Crystal  Space group  experiment  Method  Calculated band gap with spin-orbit coupling [eV]
Y2RuPt  P4/mmm  -  r²SCAN  0.00
Ca2Ir2Cu  Immm  -  r²SCAN  0.00
SrRhCuSb2  P4/nmm  -  r²SCAN  0.00
SrMgSb2  Pnma  -  HSE  0.20
Ca3HfPd4  P4/mmm  -  r²SCAN  0.00
CsHgBr3  Pm-3m  CsHgBr3 (trigonal noncentrosymmetric, P32): band gap = 3.0 eV (powder, UV-vis diffuse reflectance)  HSE  0.00
ullmannite-type PdSbTe  -  PdSbTe (cobaltite type): band gap = 0 eV (a metal, no gap)  HSE  0.00
RuPdZnSn  Pmmm  -  r²SCAN  0.00
WPt6Ag  P4/mmm  -  r²SCAN  0.00
EuRuOsP2  I-4m2  -  r²SCAN  0.00
AuAs2  C2/c  -  HSE  0.00
Cu6TaNbTe8  P-4m2  -  HSE  1.44
In4SnTe5  I4/mmm  -  r2SCAN+rVV10  0.00
LaPt2Si3  I4/mmm  -  r²SCAN  0.00
Hf2TaSe6  C2/m  -  r2SCAN+rVV10  0.00
LaPtPO  P4/nmm  -  HSE  0.00
AuInP2  C2/m  -  HSE  0.00
CaLa2PtAl3Ge2  Amm2  -  r²SCAN  0.00
PbAcO  P4/nmm  -  HSE  0.00
SrCu2Sb2O4Se2  I4/mmm  -  HSE  0.00
GaZr2Te4  P2/m  -  r2SCAN+rVV10  0.00
Ti2TaIr  P42/mmc  -  r²SCAN  0.00
W2NiIr  Pmm2  -  r²SCAN  0.00
Y2PtCu  Pmn21  -  r²SCAN  0.00
W2Mo8Cr  C2/m  -  r²SCAN  0.00
HfTiPdAg  P4mm  -  r²SCAN  0.00
SrPd5Sb3  Cmcm  -  r²SCAN  0.00
Ti5Ta5P6  Amm2  -  r²SCAN  0.00
W4Mn  I4/m  -  r²SCAN  0.00
Sr2NiRh4Sn3  P-4m2  -  r²SCAN  0.00
Pt4Cu3Ga2  C2/m  -  r²SCAN  0.00
Ba6AgAu2  Pnnm  -  r²SCAN  0.00